DFT results

According to SevenNet-0 (machine-learned potential), orthorhombic NbNiPt [Pmmn, no. 59] (2 + 2 superlattice) has a heat of formation of -0.46 eV atom⁻¹.
At the GGA-PBEsol level, PtAu3 [R-3m] shows a heat of formation of 0.01 eV atom⁻¹.
According to r²SCAN+SOC, monoclinic TiIrRh [P2/m, no. 10] (1 + 1 superlattice) (remark: doubtful: it includes the strain energy of another functional's geometry) has a heat of formation of -0.77 eV atom⁻¹.
According to GGA-PBEsol, pyrite-type RuTe2 has a heat of formation of -0.36 eV atom⁻¹. In the lab, it shows a formation enthalpy of -121.1 kJ/mol (powder, 298.15 K, Knudsen effusion mass spectrometry at 860-1030 K).